Computed values

Q: What does PBE+U give for RuBiFe2O6 [R3, No. 146]?
A: The largest spin moment on one atom is 4.085 μB.

Task: estimate the AM05 result for Pb3Sn2TiO9 [Pm, No. 6] (+1.6% biaxial strain in the (001) plane, other dimensions held) (remark: doubtful).
Answer: hole mass (harmonic mean over directions) 0.959 m_e

Q: What does DFT (PBEsol) give for Al4PBi2Sb [Pmm2]?
A: The density is 5.035 g/cm³, the mean distance to the nearest neighbour is 2.603 Å, the lattice constant a is 4.297 Å, the lattice constant b is 4.297 Å, the lattice constant c is 12.12 Å and the mean distance from the Bi site to its 4 nearest neighbours is 2.705 Å.

Task: estimate the DFT (PBEsol) result for beta-Si3N4 (at 9 GPa).
Answer: volume 10.1 Å³ per atom
Experiment gives Si3N4 (P63/m) at ambient pressure a volume of 10.42 Å³/atom (diffraction).